- WO3 [Pm-3m], Au substituting for W, 1 in 8: r²SCAN+rVV10 calculated widest gap near the Fermi level 0.500 eV, calculated gap between filled and empty levels 0.000 eV; vs observed: undoped WO3 (phase not stated): band gap 2.8 eV (orthorhombic)
- tetragonal VTa2O6 [P42/mnm, no. 136], gallium-on-vanadium substitution (Ga_{V}), 1 out of 4: HSE06 hybrid DFT (remark: not the ground state; doubtful: the moment doesn't fit the electron count, so bands are partly filled on this k-mesh) calculated widest gap near the Fermi level 1.020 eV, calculated gap between filled and empty levels 0.000 eV, net spin moment of the cell 9 μB, largest spin moment on one atom 2.540 μB
- BaGe7P12 [R-3], Pb substituting for Ge (6-fold site), 7.14% Pb: HSE06 hybrid DFT calculated widest gap near the Fermi level 1.339 eV, calculated gap between filled and empty levels 1.339 eV; vs observed: undoped BaGe7P12 (R-3): band gap 1.6 eV (powder, diffuse reflectance)
- TiPtO4 [I41md], P substituting for O (next to 2 Pt and 1 Ti), 1 in 24: r²SCANh (remark: doubtful) calculated widest gap near the Fermi level 0.848 eV
- tetragonal TiZrGe2Te2 [P4mm, no. 99], scandium-on-zirconium substitution (ScZr), 1 out of 4: HSE06 hybrid DFT calculated widest gap near the Fermi level 0.240 eV, calculated gap between filled and empty levels 0.000 eV
- Rb2MoO2S2 [C2/c]: TASK calculated widest gap near the Fermi level 3.008 eV, calculated gap between filled and empty levels 3.008 eV
- orthorhombic Zn5Mg2Te7 [Imm2, no. 44]: HSE06 hybrid DFT calculated widest gap near the Fermi level 2.449 eV, calculated gap between filled and empty levels 2.449 eV
- orthorhombic ordered In0.125Ga0.875Sb [Fmm2, no. 42], aluminum-on-gallium substitution (AlGa) (site 3 of 3), doped with 14.3% aluminum: HSE06 hybrid DFT calculated widest gap near the Fermi level 0.781 eV, calculated gap between filled and empty levels 0.781 eV
- tetragonal Cs2BrClF2 [I4mm, no. 107], neutral missing cesium atom (VCs) (site 1 of 2), supercell size: 30 atoms: HSE06 hybrid DFT (remark: doubtful: the run may have ended in a false, metastable or unconverged electronic or spin state) calculated widest gap near the Fermi level 4.116 eV, calculated gap between filled and empty levels 0.000 eV, largest spin moment on one atom 0.093 μB
- cubic TaAlBa2O6 [Fm-3m, no. 225]: r²SCANh calculated widest gap near the Fermi level 4.948 eV, calculated gap between filled and empty levels 4.948 eV
- orthorhombic Ga6N3P2As [C222, no. 21]: DFT-LDA calculated widest gap near the Fermi level 0.629 eV, calculated gap between filled and empty levels 0.629 eV
- LiCd2AlSe4 [I-4], Pb substituting for Al, 1 in 5: PBEsol+D3(BJ) calculated widest gap near the Fermi level 0.738 eV, calculated gap between filled and empty levels 0.000 eV
- ScCr2AlS6 [R3], Cd substituting for Al, 1 in 4: TPSSh calculated widest gap near the Fermi level 0.933 eV, net spin moment of the cell 23 μB, largest spin moment on one atom 2.998 μB
- monoclinic GaYI4 [C2/m, no. 12], neutral yttrium-on-gallium antisite defect (YGa), supercell size: 36 atoms: r²SCAN+rVV10 (remark: doubtful) calculated widest gap near the Fermi level 1.742 eV
- monoclinic Al4In3ScN8 [C2, no. 5], phosphorus-on-nitrogen substitution (PN) (site 1 of 4), 1 out of 16: HSE06 hybrid DFT calculated widest gap near the Fermi level 2.035 eV, calculated gap between filled and empty levels 2.035 eV
- tetragonal Pt4Ti4GeSi3 [I-42m, no. 121], lead-on-silicon substitution (PbSi) (site 2 of 2), 1 out of 6: HISS calculated widest gap near the Fermi level 1.704 eV, calculated gap between filled and empty levels 1.704 eV
- SnGe5SeTe5 [P1], Au substituting for Ge (site 4 of 5), 1 in 10: HSE06 hybrid DFT (remark: doubtful: this method may have relaxed the cell to another structure than the given one) calculated widest gap near the Fermi level 0.667 eV
- AgC2N3 [Pnma], Mg substituting for Ag, 1 in 8: DSH (remark: doubtful: a hybrid seldom loses a moment, so this one has probably kept a false state from its start) calculated widest gap near the Fermi level 3.545 eV, calculated gap between filled and empty levels 0.000 eV, net spin moment of the cell 0.000 μB, largest spin moment on one atom 0.000 μB
- monoclinic RbHS [P21/m, no. 11], neutral missing hydrogen atom (VH), supercell size: 36 atoms: HSE06 hybrid DFT calculated widest gap near the Fermi level 2.609 eV, calculated gap between filled and empty levels 1.703 eV, net spin moment of the cell 1 μB
- hexagonal Bi2Si3O9 [P63/m, no. 176], vanadium-on-bismuth substitution, 1 out of 4: HSE06 hybrid DFT (remark: doubtful) calculated widest gap near the Fermi level 3.183 eV
- wolframite-type MoMgO4, arsenic-on-molybdenum substitution (AsMo), 1 out of 4: HSE06 hybrid DFT calculated widest gap near the Fermi level 2.078 eV, calculated gap between filled and empty levels 1.435 eV, net spin moment of the cell 1 μB, largest spin moment on one atom 0.427 μB; vs observed: MoMgO4 (C2/m): optical gap 4.97 eV (the energy at which the edge's Urbach tails converge, from 100 to 500 K, by optical absorption, on a single crystal)
- Hf2ZrSn2Se10 [P-3m1]: rev-vdW-DF2 calculated widest gap near the Fermi level 0.341 eV, calculated gap between filled and empty levels 0.341 eV
- CuB2C8N8, phosphorus-on-nitrogen substitution (PN) (site 1 of 3) in a sheet, 1 out of 8: HSE06 hybrid DFT calculated widest gap near the Fermi level 3.597 eV, calculated gap between filled and empty levels 3.597 eV, net spin moment of the cell 1 μB, largest spin moment on one atom 0.814 μB
- orthorhombic ZnBaCl4 [Pbcn, no. 60], neutral missing barium atom (VBa), supercell size: 24 atoms: DFT (PBEsol) calculated widest gap near the Fermi level 4.492 eV, calculated gap between filled and empty levels 0.000 eV
- stannite Cu2ZnGeSe4 [I-42m]: MN15 (remark: doubtful) calculated widest gap near the Fermi level 2.401 eV; vs observed: Cu2ZnGeSe4 (tetragonal): band gap 1.63 eV
- Rb2NiAs2 [C2/c], Co substituting for Ni, 1 in 6: HSE12 calculated widest gap near the Fermi level 1.449 eV, calculated gap between filled and empty levels 1.449 eV, net spin moment of the cell 1 μB, largest spin moment on one atom 1.462 μB
- rhombohedral Cd6MgSeTe6 [R3m, no. 160]: HSE06 hybrid DFT calculated widest gap near the Fermi level 1.561 eV, calculated gap between filled and empty levels 1.561 eV
- baddeleyite (ZrO2), antimony-on-zirconium substitution (SbZr), 1 out of 16: HSEsol calculated widest gap near the Fermi level 2.510 eV, calculated gap between filled and empty levels 1.140 eV, net spin moment of the cell 1 μB, largest spin moment on one atom 0.199 μB; vs observed: undoped ZrO2 (P21/c): band gap 5.5 eV
- Zn2HfO4 [Pbam], Ta substituting for Hf, 1 in 4: HSE12 calculated widest gap near the Fermi level 3.185 eV, calculated gap between filled and empty levels 1.310 eV, net spin moment of the cell 1 μB, largest spin moment on one atom 0.740 μB
- monoclinic ZnBa2O2Cl2 [C2/m, no. 12], neutral missing zinc atom (VZn), supercell size: 28 atoms: r²SCAN+rVV10 calculated widest gap near the Fermi level 3.020 eV, calculated gap between filled and empty levels 1.301 eV
- FePO4 [P-1], neutral H interstitial, 36-atom cell: PBE0 calculated widest gap near the Fermi level 1.776 eV, calculated gap between filled and empty levels 1.055 eV, net spin moment of the cell 1 μB, largest spin moment on one atom 4.118 μB
- Ga6Al2NP7 [Pm], neutral P vacancy (site 5 of 7), 32-atom cell: HSE06 hybrid DFT (remark: doubtful) calculated widest gap near the Fermi level 0.833 eV, net spin moment of the cell 0.000 μB, largest spin moment on one atom 0.000 μB